Computed values

Compound, Symmetry, Theory, Result, experiment
face-centered cubic copper, -, PBEsol, "N(E) within ~0.4 eV of EF 0.328 states/eV per atom; direction-averaged Drude plasma frequency 8.838 eV; bulk resistivity × MFP, directional mean 6.766 10⁻¹⁶ Ω m²", plasma energy = 8.8 eV (by fitting optical data)
Ti8N5, P-4m2, r2SCAN, N(E) within ~0.4 eV of EF 0.550 states/eV per atom, -